Calculated properties

Cu₂InBi (Pmm2, #25) by PET-OMat-S (machine-learned potential) -> volume 20.6 Å³/atom
Nb₂Cr₃Mo₄ (P3̄m1, #164) by DFT (PBEsol) (remark: without LO-TO splitting) -> highest zone-center phonon 264 cm-1
Sc₄ZrSe (C2/c, #15) by MACE-MPA-0 (machine-learned potential) (remark: without LO-TO splitting) -> highest zone-center phonon 277 cm-1
Sc₂InTe (R3̄m, #166) by HSEsol -> volume 24.2 Å³/atom
Co₂AgCu (R3̄m, #166), ↑↑ spin arrangement by MS-B86bl -> magnetic moment 0.88 μB/atom
L12 Ni₃Sn (Pm3̄m, #221), +1% equibiaxial strain in (001), other strain components zero by PBEsol+SOC -> mean Fermi velocity 1.405 10⁵ m/s
β-ZrSi (Cmcm, #63), ε = +2.25% along [100], all other strain components zero by SCAN -> density of states within about 0.2 eV of the Fermi level 0.264 states/eV per atom, mean Fermi velocity 4.734 10⁵ m/s
Cd₆ZnS₃Te₄ (R3m, #160) by HSE06 hybrid DFT -> calculated band gap 0.91 eV
CoNi2Zn (P4mm) by DFT (PBEsol) -> volume 10.9 Å³/atom
Ti5Mg3 (Cmmm) by PET-MAD-S 1.6 (machine-learned potential) -> bulk modulus 77 GPa
Ni2AgCu5 (C2/m), +2% biaxial strain in the (010) plane, other dimensions held by HISS -> density of states within about 0.2 eV of the Fermi level 0.214 states/eV per atom, spin polarisation near the Fermi level -7.87 %, largest spin moment on one atom 0.966 μB
Zr₄S₂Se₅Te (P3m1, #156), biaxially strained by -0.5% in the (0001) plane by rev-vdW-DF2 -> density of states within about 0.4 eV of the Fermi level 0.216 states/eV per atom, energy relative to the unstrained cell 0.524 meV/atom, mean in-plane stress, positive in tension -0.651 GPa
HfSe (P63/mmc) by SOGGA -> volume 18.4 Å³/atom
Rh₈Ag (I4/mmm, #139) by r2SCAN meta-GGA -> volume 14.4 Å³/atom
YGa₂Sb (P4/mmm, #123) by r2SCAN meta-GGA -> volume 21.9 Å³/atom
Ti₂RuNi₂Si₅ (I4mm, #107), I4mm ordered phase, 69% dissimilar pairs by r2SCAN+rVV10 -> formation energy -0.43 eV/atom
C₆H₈Cl₆Cu₂N₄ (P1̄, #2), biaxially strained by -1.6% in the (001) plane by r2SCAN+D3(BJ) (remark: not the ground state) -> volume 12.5 Å³/atom [measured: unstrained C6H8Cl6Cu2N4 (P-1): volume 13.16 Å³/atom (293 K, diffraction)]
CaZrSO6 (P312) by r2SCAN meta-GGA -> formation energy -2.36 eV/atom
C₁₅H₁₀O₂ (P1̄, #2), 4.5 GPa by non-SCC DFTB+LJ (tight binding) (remark: doubtful) -> hole mass (harmonic mean over directions) 5.554 m_e
CoPd4Ni2Ag (P4mm) by HSE06 hybrid DFT -> calculated band gap 0.00 eV
Ag₃TlZrS₄ (P4̄3m, #215), +1% equibiaxial strain in (001), other strain components zero by LAK (remark: doubtful) -> electron effective mass 0.70 m_e
HfMo₂O₈ (P3̄m1, #164) by SCAN -> calculated band gap 3.77 eV
Sn₅SiC₄ (R3m, #160), 8 GPa by MS-PBEl (remark: doubtful: the k-mesh, or the interpolation on it, may be too coarse) -> density of states within about 0.2 eV of the Fermi level 0.320 states/eV per atom
Pb5Sn2S7 (C2/m), at 2 GPa by r2SCAN meta-GGA -> volume 25.2 Å³/atom